Task: estimate the DFT (PBEsol) result for Ga6NP5 [Pmm2].
Answer: shear modulus (Hill average) 56.15 GPa, Young's modulus (Hill average) 140.1 GPa, Poisson's ratio (Hill average) 0.248, Vickers hardness (empirical estimate) 8.478 GPa, longitudinal speed of sound in a polycrystal 6.164 km/s and transverse speed of sound in a polycrystal 3.569 km/s

Task: estimate the DFT (r2SCAN) result for GaAl4As5 [I-4m2] (remark: doubtful).
Answer: mean electron effective mass 0.33 m_e

Q: What does r2SCAN+D4 give for Ga2Al2PAs3 [Fmm2] (+1.5% biaxial strain in the (001) plane, other dimensions held) (remark: without LO-TO splitting)?
A: The highest zone-center phonon frequency is 405 cm-1.

Task: estimate the DFT (PBEsol) result for Zn3Al3SbAs2Se3 [Cm].
Answer: bulk modulus 63 GPa

Q: What does r2SCAN+rVV10 give for layered perovskite dirubidium manganese tetrafluoride (remark: doubtful: it includes the strain energy of another functional's geometry)?
A: The formation energy is -3.02 eV/atom.

Q: What does DFT (PBEsol) give for Mo2CuGa [Pmmm] (on the lattice of V2CuGa)?
A: The density of states within about 0.2 eV of the Fermi level is 0.515 states/eV per atom, the mean Fermi velocity is 5.611 10⁵ m/s, the Drude plasma energy (mean over directions) is 6.526 eV and the resistivity times mean free path, ρλ (mean over directions) is 8.013 10⁻¹⁶ Ω m².

Q: What does PET-OMat-S (machine-learned potential) give for HfTiZnCu [P4mm] (remark: without LO-TO splitting)?
A: The highest zone-center phonon frequency is 247 cm-1.

Task: estimate the PET-OMat-S (machine-learned potential) result for SrPtZn2 [R-3m].
Answer: elastic constant C44 17.16 GPa, Poisson's ratio (Hill average) 0.340, longitudinal speed of sound in a polycrystal 3.356 km/s, transverse speed of sound in a polycrystal 1.653 km/s and elastic Debye temperature 195.6 K

Task: estimate the r2SCAN+D3(BJ)-ATM result for MgSc2HfO6 [R-3].
Answer: mean electron effective mass 3.02 m_e

Task: estimate the r2SCAN+SOC result for Mg3Pb4S7 [R-3m].
Answer: density of states within about 0.4 eV of the Fermi level 0.043 states/eV per atom

Task: estimate the PBEsol+SOC result for iron monogermanide (FeGe) [Pm-3m] (remark: doubtful).
Answer: density of states within about 0.4 eV of the Fermi level 0.618 states/eV per atom

Q: What does DFT (PBEsol) give for indium(II) telluride (InTe) [Fm-3m]?
A: The volume is 29.2 Å³/atom.
In experiments on InTe (Fm-3m), the volume is 29.22 Å³/atom (diffraction).

Q: What does PET-OMat-S+D3(BJ) (machine-learned potential) give for ceria (CeO2) [Fm-3m] (+2% biaxial strain in the (001) plane, other dimensions held)?
A: The energy relative to the unstrained cell is 14.08 meV/atom and the mean in-plane stress, positive in tension is 8.101 GPa.

Q: What does hybrid DFT (HSE06) give for Li4Zn4As3P [Cm]?
A: The density is 4.595 g/cm³, the mean distance to the nearest neighbour is 2.529 Å, the lattice constant a is 15.18 Å, the lattice constant b is 4.121 Å, the lattice constant c is 7.137 Å and the β of the conventional cell is 118.0 °.

Task: estimate the DFT (PBEsol) result for NaCuC2 [P4/mmm] (remark: doubtful).
Answer: hole mass (harmonic mean over directions) 1.585 m_e

Task: estimate the mBEEF result for Sr2Li3Al4Si [P-4m2] (on the lattice of Sr2Zn3Al4Si).
Answer: density of states within about 0.2 eV of the Fermi level 0.388 states/eV per atom